DFT results

When YInN2 (P-3m1) is calculated with PET-OMat-S (machine-learned potential), the lowest optical-branch frequency at the BZ center (negative for an imaginary mode) is 60.47 1/cm.
We ran PBEsol on GeSiC2 (P3m1) and found that its CBM effective mass is 0.32 m0.
When Ruddlesden-Popper O4Sr2Zr ([110] axis strained by +1%, remaining dimensions unchanged) is calculated with HSE06@PBE, the calculated band gap E_g is 5.10 eV.
When a sheet of HfTaS2Se2 is calculated with PBE, the calculated band gap E_g is 0.00 eV.
We ran PBEsol on GaP (cell parameters taken from InP) and found that its polycrystalline longitudinal sound velocity is 4.772 km s⁻¹, its transverse wave speed c_T in a polycrystalline solid is 3.350 km s⁻¹ and its θ_D from the mean sound velocity is 368.7 K. In the lab, unstrained GaP (sphalerite, F-43m) shows a Debye temperature of 446 K.
We ran PBE+U on double perovskite La2MnNiO6 (P21/c) and found that its atomic volume is 12.0 Å^3/atom.
We ran PBE0 on 3R-CuO2Sc (uniaxially strained by +2.4% along [0001]) and found that its calculated lowest direct bandgap is 4.456 eV. Measurements on unstrained CuO2Sc (3-layer polytype, R-3m) find an optical gap of 3.88 eV (powder, UV-vis absorption spectra).
When alpha-quartz SiO2 (P3221) (+3% uniaxial strain along [1-100]) is calculated with HSE06, the calculated lowest direct bandgap is 7.785 eV. Experiment gives unstrained SiO2 (P42/mnm) an optical gap of 8.75 eV (single crystal, 290 K, optical absorption threshold).
We ran PBE on AlGaNP (Pmm2) and found that its lattice constant a is 3.510 Å, its lattice parameter b is 3.573 Å, its lattice parameter c is 4.948 Å, its calculated density is 3.792 g/cm³, its mean distance to the closest neighbouring atom is 2.084 Å and its shortest center-to-vertex distance in the P coordination polyhedron is 2.291 Å.
When KLaO6Zr2 (Pmma) is calculated with HSE06@PBE, the calculated band gap E_g is 5.27 eV.
When ordered TiTa0.5Nb0.5N2 (P2/m) is calculated with r²SCAN+rVV10, the atomic volume is 10.1 Å^3/atom.
We ran PBE on AlCo2CuO4 (C2/m) (biaxial ε_∥ = -1.5%, (001) plane) and found that its calculated band gap E_g is 0.00 eV.
When ordered Sn0.5Ge0.5S (P4/mmm) is calculated with PBE, the lowest optical-branch frequency at the BZ center (negative for an imaginary mode) is -168.7 1/cm.
When wurtzite GaN (P63mc) (+1.2% biaxial strain in the (0001) plane) is calculated with SevenNet-0 (machine-learned potential), the atomic volume is 11.9 Å^3/atom. As measured, unstrained GaN (P63mc) has a volume of 11.52 Å³/atom (diffraction).
When Mo2Si6W (C222) (uniaxially strained by -0.8% along [010]) is calculated with PBEsol, the largest Mo–ligand distance in the first coordination shell is 2.665 Å and the mean transverse strain ε_trans is 0.154 %.
When chalcopyrite-type GeP2Zn is calculated with CHGNet 0.3.0 (machine-learned potential), the bulk elastic modulus is 58 GPa. In the lab, GeP2Zn (I-42d) shows a bulk modulus of 79 GPa (energy-dispersive x-ray diffraction in a diamond anvil cell).
When CsCl-type RhZr is calculated with PBE, the lattice constant a is 3.295 Å, the calculated density is 9.009 g/cm³ and the mean distance to the closest neighbouring atom is 2.854 Å. In the lab, RhZr (Pm-3m) shows a = 3.255 Å (CsCl-type, high-temperature form).
We ran mBJ on ScInAl2N4 (Pm) and found that its calculated lowest direct bandgap is 3.323 eV.
We ran LDA on CaO6RuSrTa (F-43m) and found that its net spin moment is 0.04 μB/atom.
When gamma-Li3O4V is calculated with LAK, the calculated band gap E_g is 4.43 eV. Experiment gives Li3O4V (Pmn21) an optical gap of 3.87 eV (single crystal, UV-visible transmission edge).
When GaTaTe4 (P2/m) (cell parameters taken from GaVTe4) is calculated with PBE+D3(BJ), the mean distance to the closest neighbouring atom is 2.777 Å and the avg. NN distance at the Ta site (6 neighbors) is 2.767 Å.
When Al2C4Mo3Ti3 (P3m1) (at 10 GPa) is calculated with PBEsol, the electronic density of states near the Fermi level (within about 0.4 eV) is 0.391 states/eV per atom.
We ran PBE on rock-salt LaN (Fm-3m) and found that its formation enthalpy is -1.32 eV per atom. When LaN (Fm-3m) is measured, the formation enthalpy is -301.7 kJ/mol (298 K).
We ran MS2 on BaCsI3 (Pnma) (uniaxially strained by -2.25% along [001]) and found that its calculated lowest direct bandgap is 4.151 eV.